Computed values

r2SCAN+rVV10 gives InGaSSe [R3m] (+3% uniaxial strain along [11-20], other dimensions held) a reciprocal of the direction-averaged inverse hole effective mass of 0.299 mₑ.
optB88-vdW predicts that an isolated sheet of Pb3Ge5S3Se5 has a reciprocal of the direction-averaged inverse hole effective mass of 0.340 mₑ.
optB88-vdW gives InAl5P6 [Pmm2] (on the lattice of InAl5As6) a reciprocal of the direction-averaged inverse hole effective mass of 0.482 mₑ.
r2SCAN gives LaBiAl2O6 [P-3m1] (on the lattice of LaYAl2O6) a reciprocal of the direction-averaged inverse hole effective mass of 1.998 mₑ.
vdW-DF-cx predicts that orthorhombic calcium dibromide (-2.4% biaxial strain in the (100) plane) has a reciprocal of the direction-averaged inverse hole effective mass of 0.975 mₑ, a strain energy of 3.710 meV atom⁻¹ and an average in-plane stress (σ_xx + σ_yy)/2 (tensile > 0) of -0.790 GPa.
r2SCAN predicts that K2SnGeI6 [Pm] (remark: doubtful) has a reciprocal of the direction-averaged inverse hole effective mass of 0.885 mₑ.
r2SCAN gives BiPb2NbO6 [Pmm2] (remark: doubtful) a reciprocal of the direction-averaged inverse hole effective mass of 1.475 mₑ.
PBE gives ScGaO3 [R32] (remark: doubtful) a reciprocal of the direction-averaged inverse hole effective mass of 1.443 mₑ.
r2SCAN gives Sc3InAl2N6 [C2] (-3% uniaxial strain along [001]) a reciprocal of the direction-averaged inverse hole effective mass of 0.530 mₑ, a strain energy of 12.51 meV atom⁻¹ and a uniaxial stress σ (positive in tension) of -12.64 GPa.
r2SCAN predicts that silver(I) perrhenate scheelite (remark: doubtful) has a reciprocal of the direction-averaged inverse hole effective mass of 2.478 mₑ.
GFN1-xTB (tight binding) gives WMo3S8 [Pmm2] (+2% biaxial strain in the (010) plane, other dimensions held) (remark: doubtful: it relaxed to a cell whose proportions differ from the given one's by over 8%) a reciprocal of the direction-averaged inverse hole effective mass of 0.906 mₑ, a strain energy of 8.627 meV atom⁻¹ and an average in-plane stress (σ_xx + σ_yy)/2 (tensile > 0) of 3.788 GPa.
PBEsol predicts that TaVO5 [P21/m] (-1% uniaxial strain along [100]) has a reciprocal of the direction-averaged inverse hole effective mass of 2.365 mₑ, a strain energy of 1.243 meV atom⁻¹ and a uniaxial stress σ (positive in tension) of -3.348 GPa.
vdW-DF-C09 gives Mg3Hf2O7 [Cmc21] (+1.5% biaxial strain in the (001) plane) a reciprocal of the direction-averaged inverse hole effective mass of 0.922 mₑ.
r2SCAN+SOC predicts that Ba2SnGeF8 [P4mm] has a reciprocal of the direction-averaged inverse hole effective mass of 2.968 mₑ.
PBEsol predicts that Mg5Cd2O7 [R-3m] (remark: doubtful) has a reciprocal of the direction-averaged inverse hole effective mass of 0.949 mₑ.
PBEsol predicts that MgZnSn2O6 [Pm] (+1.5% uniaxial strain along [010]) (remark: doubtful) has a reciprocal of the direction-averaged inverse hole effective mass of 0.823 mₑ.
AM05 predicts that YSc2Al3N6 [Cm] (remark: doubtful) has a reciprocal of the direction-averaged inverse hole effective mass of 2.721 mₑ.
r2SCAN predicts that PbZrO3 (lead(II) zirconate) [I4/m] (on the lattice of PbTiO3) has a reciprocal of the direction-averaged inverse hole effective mass of 1.231 mₑ.
r2SCAN predicts that Li3PS2Se2 [Fmm2] has a reciprocal of the direction-averaged inverse hole effective mass of 1.321 mₑ.
BLYP+D3 predicts that Cd2ZnTe3 [Cm] (+0.5% uniaxial strain along [001]) has a reciprocal of the direction-averaged inverse hole effective mass of 0.139 mₑ, a strain energy of 0.096 meV atom⁻¹ and a uniaxial stress σ (positive in tension) of 0.182 GPa.
In the lab, unstrained GeS (orthorhombic layered, Pnma) shows a hole mass of 2.44 m_e (along c, 77 K, ARPES). rev-vdW-DF2 predicts that orthorhombic germanium(II) sulfide [Pnma] (+2.4% biaxial strain in the (100) plane, other dimensions held) (remark: doubtful) has a reciprocal of the direction-averaged inverse hole effective mass of 0.527 mₑ.
PBE+D3(BJ) predicts that InP3O9 [Cc] (+1.6% biaxial strain in the (001) plane) (remark: doubtful) has a reciprocal of the direction-averaged inverse hole effective mass of 7.763 mₑ.
vdW-DF-C09 predicts that Ge4SSe3 [Pm] has a reciprocal of the direction-averaged inverse hole effective mass of 0.385 mₑ.
PBEsol gives K2TaSbO6 [P4/mmm] (+3% uniaxial strain along [110], other dimensions held) (remark: doubtful: the gap is so narrow that the bands may be inverted) a reciprocal of the direction-averaged inverse hole effective mass of 1.212 mₑ.